First-principles data

Crystal, Symmetry, Theory, Volume [Å³/atom], experiment
In2NP, P3m1, GGA-PBE, 21.0, -
tetragonal rutile stannic oxide, -, SevenNet-l3i5 (machine-learned potential), 12.6, volume 11.91 Å³/atom (diffraction)